DFT results

| Formula | Symmetry | System | Functional | Remark | ω$_{max}$(Γ) [cm⁻¹] | experiment |
|---|---|---|---|---|---|---|
| HgZn$_{3}$Se$_{2}$Te$_{2}$ | Pmm2 | - | Stillinger-Weber (force field) | without LO-TO splitting | 313 | - |
| Nb-Mo compound NbMo$_{5}$ | Cmmm | - | HSE06 | without LO-TO splitting | 282 | - |
| Hf-Ru-Zn compound Hf$_{3}$Ru$_{4}$Zn | R$\bar{3}$m | - | r2SCAN | without LO-TO splitting | 205 | - |
| Nb9Ir | C2/m | - | PET-OMat-S (machine-learned potential) | without LO-TO splitting | 236 | - |
| CrAlF6 | R-3 | - | PBEsol | without LO-TO splitting | 668 | - |
| molybdenum tantalum vanadium carbide (Mo$_{2}$TaV$_{3}$C$_{4}$) | P$\bar{3}$m1 | - | MACE-MPA-0 (machine-learned potential) | without LO-TO splitting | 528 | - |
| Hg$_{4}$ZnSe$_{2}$Te$_{3}$ | R3m | - | Stillinger-Weber (force field) | without LO-TO splitting | 289 | - |
| Sc$_{3}$GeN | Pm$\bar{3}$m | - | N12 | without LO-TO splitting | 550 | - |
| RbAgC2 | P42/mmc | - | SevenNet-0 (machine-learned potential) | without LO-TO splitting | 1948 | RbAgC2 (P4/mmm): highest zone-centre phonon = 1961 cm⁻¹ (powder, Raman) |
| Mo-Rh-Al compound Mo$_{2}$RhAl | P4/mmm | - | PBEsol | without LO-TO splitting | 365 | - |
| V-W-Nb compound V$_{2}$WNb$_{2}$ | R$\bar{3}$m | - | HSE06 | without LO-TO splitting | 266 | - |
| Pd7Cu | Fmmm | - | GFN1-xTB (tight binding) | without LO-TO splitting | 187 | - |
| Al-Ir-Ni-Ga compound AlIrNiGa | F$\bar{4}$3m | - | r2SCAN | without LO-TO splitting | 308 | - |
| Sc-Zr-Au compound Sc$_{3}$ZrAu$_{2}$ | P4/mmm | - | PBEsol | without LO-TO splitting | 237 | - |
| K$_{2}$NaSnOF$_{5}$ | I4mm | - | SevenNet-l3i5 (machine-learned potential) | without LO-TO splitting | 732 | - |
| Zr-Cr-Ir-Rh compound Zr$_{4}$Cr$_{2}$IrRh | P4/mmm | - | SevenNet-l3i5 (machine-learned potential) | without LO-TO splitting | 212 | - |
| Sc-Rh-Co-Ag compound Sc$_{4}$RhCo$_{2}$Ag | R$\bar{3}$m | - | PET-OMat-S (machine-learned potential) | without LO-TO splitting | 258 | - |
| La-Pd compound LaPd$_{3}$ | P6$_{3}$/mmc | - | MACE-MPA-0 (machine-learned potential) | without LO-TO splitting | 150 | - |
| Fe2Ga3 | P-3m1 | - | LDA | without LO-TO splitting | 309 | - |
| Ta3VIr2 | Fmm2 | - | PBEsol | without LO-TO splitting | 265 | - |
| C$_{20}$H$_{14}$N$_{2}$O$_{8}$ | P$\bar{1}$ | at 2 GPa | SevenNet-l3i5+D3(BJ) (machine-learned potential) | doubtful: it relaxed to a cell whose proportions differ from the given one's by over 8%; without LO-TO splitting | 3212 | - |
| LaYBi2 | P4/mmm | - | PET-OMat-S (machine-learned potential) | without LO-TO splitting | 130 | - |
| Hf-Sc-Bi compound Hf$_{3}$ScBi$_{2}$ | P$\bar{4}$m2 | - | PET-OMat-S (machine-learned potential) | without LO-TO splitting | 229 | - |
| Ru2Rh4Ni5 | P-1 | - | PBEsol | without LO-TO splitting | 267 | - |
| La-Pt-Ni compound La$_{2}$PtNi$_{3}$ | R$\bar{3}$m | - | HSE06 | without LO-TO splitting | 218 | - |
| SiO$_{2}$ (silicon dioxide) | I4$_{1}$/amd | -0.5% uniaxial strain along [100] | PBEsol | without LO-TO splitting | 1234 | unstrained SiO2 (P42/mnm): highest zone-centre phonon = 966.2 cm⁻¹ (Raman) |
| Al$_{2}$Ga$_{2}$Sb$_{3}$As | P3m1 | - | PBEsol | without LO-TO splitting | 327 | - |
| C$_{12}$H$_{12}$CrO$_{6}$ | R3 | at 1 GPa | rVV10 | without LO-TO splitting | 3166 | - |
| tantalum tin sulfide (TaSn$_{2}$S$_{6}$) | R$\bar{3}$ | - | rVV10 | without LO-TO splitting | 338 | - |
| HfMnCoPt | Pmmm | - | LDA | without LO-TO splitting | 262 | - |
| C$_{5}$H$_{5}$N$_{3}$O | P$\bar{1}$ | - | rVV10 | without LO-TO splitting | 3460 | - |
| BaSbH | P1 | - | SevenNet-0 (machine-learned potential) | without LO-TO splitting | 3031 | - |